compound	space group	system	experimental value	theory	remark	result
ordered PdGe0.5Si0.5	Pmc21	-	-	PET-OMat-S (machine-learned potential)	-	lowest optical phonon at the zone centre (negative if imaginary) 79.55 cm⁻¹
SnO2(0001)	P3221	8.3 Å film	-	r2SCAN	-	surface energy 0.63 J/m2
thortveitite-type V2Zn2O7	-	-	-	r2SCAN	-	calculated smallest direct gap 2.511 eV
Lu	P63/mmc	(11-20) surface, 8.6 Å film	Lu (hcp, P63/mmc): work function = 3.3 eV	WC	-	work function 2.44 eV
VTaP2(010)	Imm2	6.6 Å film	-	r2SCAN	-	work function 4.93 eV
IrTe2	C2/m	-	IrTe2 (C2): volume = 23.77 Å³/atom (100 K, diffraction)	r2SCAN	-	volume 24.3 Å³/atom
ordered GeSe0.5Te0.5(010)	Cm	8.1 Å film	-	PBEsol	-	electron affinity 4.16 eV
BiTlTe2(10-10)	R-3m	7.9 Å film	-	WC	doubtful: it includes the strain energy of another functional's geometry	surface energy 0.36 J/m2
half-Heusler ZrNiSn	F-43m	Cu substituting for Ni, 25% Cu	-	LDA	doubtful	net spin moment of the cell 0.006 μB; largest spin moment on one atom 0.001 μB
Ni2LaSi2(100)	I4/mmm	8.2 Å film	-	SevenNet-0 (machine-learned potential)	-	surface energy 1.06 J/m2
ilmenite-type ZnSnO3	R-3	-	a = 5.284, c = 14.091 Å (ilmenite, powder X-ray diffraction)	PBE	-	lattice constant a 5.378 Å; lattice constant c 14.29 Å; density 6.458 g/cm³; mean distance to the nearest neighbour 2.058 Å; mean distance from Sn to its 6 nearest neighbours 2.109 Å
SnZnN2	R3m	substitutional O impurity at the N site (next to 3 Sn and 1 Zn), 1 in 14	-	PBEsol	-	substitution energy -1.75 eV
ordered Ba0.5Sr0.5CrO3	Fm-3m	-	-	PBEsol	-	lattice constant a 7.680 Å
TiMo	Pm-3m	Hf substituting for Ti, 1 in 16	-	r2SCAN	-	substitution energy 0.22 eV
ordered Ga0.75Al0.25As	P3m1	-	Ga0.75Al0.25As (alloy, F-43m): band gap = 1.81 eV (film, 300 K, direct, reflectivity)	PBE+D4	-	calculated widest gap near the Fermi level 0.359 eV; calculated gap between filled and empty levels 0.359 eV
AlMoGe	P3212	-	-	PBE	-	density of states within about 0.4 eV of the Fermi level 0.476 states/eV per atom
rhombohedral AlLaO3	R-3c	-	formation enthalpy = -3.7345 eV/atom (perovskite, 298 K)	PBEsol	-	energy of formation -3.35 eV/atom
wurtzite AlN	P63mc	(10-10) surface, 8.1 Å film	AlN (wurtzite, P63mc): electron affinity = 1.9 eV (298 K)	PW91	-	electron affinity 3.19 eV
ordered In0.8Ga0.2As	Imm2	-	-	PET-MAD-S 1.6+D3(BJ) (machine-learned potential)	-	lowest optical phonon at the zone centre (negative if imaginary) 45.20 cm⁻¹
Ti2WSi6	C222	Zr substituting for Ti, 1 in 8	-	PET-OMAD-S (machine-learned potential)	-	substitution energy 0.38 eV
NiRbCl3	P63/mmc	-	ordered moment = 1.2 μB (for Ni, neutron diffraction)	PBEsol	-	largest spin moment on one atom 1.411 μB
Hf2N2O	C2/c	(001) surface, 4.8 Å film	-	LDA	-	calculated smallest direct gap 0.830 eV
GeSe	-	neutral Ge vacancy in a sheet, 36-atom cell	-	PBE	-	work function 4.87 eV
cubic CdTe(110)	F-43m	6.8 Å film	bulk CdTe (F-43m): band gap = 1.45 eV (bulk)	HSE06	-	calculated band gap 2.29 eV